Calculated properties

compound & symmetry & system & theory & bulk modulus B [GPa] & experiment \\
\hline
CdMgSe2 & P3m1 & - & PBEsol & 50 & - \\
WGeSi & Fdd2, #43 & - & PBEsol & 209 & - \\
YP (yttrium monophosphide) & Fm-3m, #225 & - & PBEsol & 92 & - \\
cubic strontium fluoride & - & under an applied pressure of 6 GPa & PBEsol & 100 & SrF2 (Fm-3m) at ambient pressure: bulk modulus = 74 GPa \\
fluorite-type platinum dialuminide & Fm-3m, #225 & - & PBEsol & 140 & - \\
Cu3AgI4 & P-43m & - & PBEsol & 45 & - \\
InMg3C & Pm-3m, #221 & - & PET-OMat-S (machine-learned potential) & 62 & - \\
InPd2Au & P-3m1, #164 & - & r²SCAN & 127 & - \\
half-Heusler GaLiSi & - & - & PBEsol & 63 & - \\
GaCaSiH & P3m1, #156 & - & PBEsol & 59 & - \\
rock-salt zinc(II) oxide & Fm-3m, #225 & - & PBEsol & 189 & bulk modulus = 202.5 GPa (powder, 300 K, high-pressure X-ray diffraction) \\
TaWGe & P3m1 & - & PBEsol & 180 & - \\
PtRe & Pmma, #51 & - & PET-OMAD-S (machine-learned potential) & 321 & - \\
CdK2Cl4 & I4/mmm, #139 & - & PET-OMat-S (machine-learned potential) & 20 & - \\
Mo2WTa & Fm-3m, #225 & - & r²SCAN & 270 & - \\
VLu2AsO8 & I-4m2, #119 & - & PBEsol & 146 & - \\
AlCuPt2 & I-4m2, #119 & - & r²SCAN & 209 & - \\
cubic boron phosphide & - & - & PBEsol & 169 & bulk modulus = 173 GPa (zinc blende, elastic measurements) \\
TaRuRhAl & P4mm & - & PET-OMat-S (machine-learned potential) & 210 & - \\
B2 AlIr & - & under an applied pressure of 5 GPa & PBEsol & 272 & - \\
TaSiC2 & P3m1 & - & r²SCAN & 209 & - \\
AlIn3P4 & P-4m2, #115 & - & PBEsol & 71 & - \\
KBiS2 & R-3m & - & PBEsol & 42 & - \\
Ca3Sr & Pm-3m, #221 & - & PBEsol & 16 & - \\